First-principles data

RS-DDH run on Fr2Mn2BrCl5 (No. 38), +0.8% uniaxial strain along [100] (remark: not the ground state) finished: largest on-site spin moment = 4.581 μ_B
HSE12s run on FeSi-type ReSi finished: average volume per atom = 13 Å3/atom [measured: volume = 13.61 Å³/atom (diffraction)]